Compound; Space group; System; Method; Remark; Result; experiment
hexagonal K₅NaSe₃; P6̄2m, No. 189; -; HSE06@PBE; -; theoretical lowest direct bandgap 1.952 eV; -
Ca2CrMoO8; I-4m2; -; GGA-PBE; doubtful; average volume per atom 14.8 Å³ per atom; -
cubic PbSrTi₂O₆; Fm3̄m, No. 225; constrained to the BaSrTi₂O₆ lattice; SevenNet-0 (machine-learned potential); -; B0 152 GPa; -
orthorhombic La₂Sc₂InGa₂N₇; Imm2, No. 44; -; r²SCAN; -; average volume per atom 13.1 Å³ per atom; -
TiS2; P-3m1; -; PBE+D3(BJ); -; B0 47 GPa; bulk modulus 45.9 GPa (by x-ray diffraction under pressure)
BiSbSe₂Te; -; two-dimensional crystal, strained +2% along both in-plane axes; GGA-PBEsol; -; E_vac − E_VBM 5.72 eV; -
hexagonal La₂O₂S; -; shear strain of +6.75% between the [112̄0] and [11̄00] directions; DFT-LDA; -; theoretical lowest direct bandgap 3.221 eV; -
trigonal ordered ZnS₀.₅Se₀.₅; P3m1, No. 156; -1% strain applied along the [112̄0] axis; GGA-PBE; -; "lattice parameter along the a axis 3.950 Å; lattice constant c 6.495 Å; density 4.607 g cm⁻³; mean nearest-neighbour (NN) spacing 2.388 Å; shortest Zn–neighbor distance in the first coordination shell 2.359 Å; distance from zinc to the furthest atom in its first coordination sphere 2.488 Å"; -
tetragonal SrRuO₃; I4/mcm, No. 140; -; revTPSS; doubtful: it includes the strain energy of another functional's geometry; formation energy per atom -1.79 eV atom⁻¹; -
tetragonal ordered Ca₀.₅Sr₀.₅ZrO₃; P4/mmm, No. 123; -; GGA-PBE; doubtful; mh* (harmonic average over directions) 1.283 m_e; -
hexagonal MoSSe; P6̄m2, No. 187; pressure: 2 GPa; GFN1-xTB (tight binding); doubtful: it relaxed to a cell whose proportions differ from the given one's by over 8%; lowest optical phonon frequency at Γ (imaginary shown as negative) 25.06 1/cm; -
trigonal ordered Mg₀.₂₅Zn₀.₇₅O; P3m1, No. 156; (0001) in-plane biaxial strain of +1.6%, no out-of-plane cell relaxation; r²SCAN; -; average electron effective mass 0.24 m_e; -
In3Ga4AlAs8; Pm; -; PBE+D3; doubtful: it includes the strain energy of another functional's geometry; formation energy per atom -0.33 eV atom⁻¹; -
monoclinic ordered SnSe₀.₅Te₁.₅; Pm, No. 6; constrained to the Pt₂SeTe₃ lattice; PW91; -; near-Fermi-level density of states (DOS, window half-width ≈ 0.2 eV) 0.441 states/eV per atom; -
Ni3Si; Pm-3m; +3.6% biaxial strain in the (111) plane, other dimensions held; PET-OMat-S (machine-learned potential); -; "strain energy per atom 41.51 meV/atom; ⟨σ∥⟩ (tension positive) 15.30 GPa"; -
hexagonal SrCuSb; P6₃/mmc, No. 194; -2% strain applied along the [0001] axis; PET-MAD-S 1.6 (machine-learned potential); -; "strain energy per atom 2.009 meV/atom; uniaxial stress σ (positive in tension) -1.202 GPa"; -
Mn3CoNi8; Pmmm; -; PET-OMat-S (machine-learned potential); -; "arithmetic mean of the Voigt and Reuss shear moduli 88.29 GPa; E_VRH 226.1 GPa"; -
tetragonal Cr₂FeRuN; P4/mmm, No. 123; under biaxial strain of +2% in the (110) plane; PET-OMat-S (machine-learned potential); -; "strain energy per atom 10.76 meV/atom; ⟨σ∥⟩ (tension positive) 7.529 GPa"; -
ThCr2Si2-type BaRu₂As₂; -; -; PET-OMAD-S (machine-learned potential); -; average volume per atom 20.8 Å³ per atom; -
trigonal TiSiC₂; P3m1, No. 156; -; HSEsol; -; theoretical band-gap energy 1.66 eV; -
tetragonal BiFeO₃; P4mm, No. 99; -; GGA-PBEsol; not the ground state; "density 7.935 g cm⁻³; mean nearest-neighbour (NN) spacing 1.980 Å; lattice parameter along the a axis 3.698 Å; lattice constant c 4.787 Å; Fe-site bond length averaged over the 6 nearest neighbours 2.120 Å"; BiFeO3 (rhombohedral R3c): density 8.33 g/cm³ (powder, X-ray density, XRD Rietveld)
rhombohedral ordered GaSe₀.₅S₀.₅; R3m, No. 160; -; SevenNet-0+D3(BJ) (machine-learned potential); -; formation energy per atom -0.64 eV atom⁻¹; -
wurtzite AlN; P63mc; +1.6% biaxial strain in the (11-20) plane; MEAM (force field); without LO-TO splitting; top zone-centre optical mode 789 1/cm; AlN (F-43m): highest zone-centre phonon 646 cm⁻¹ (film, infrared spectroscopic ellipsometry)
trigonal GeTi₃O₈; P312, No. 149; -3% strain applied along the [0001] axis; PET-OMat-S+D3(BJ) (machine-learned potential); without LO-TO splitting; top zone-centre optical mode 1035 1/cm; -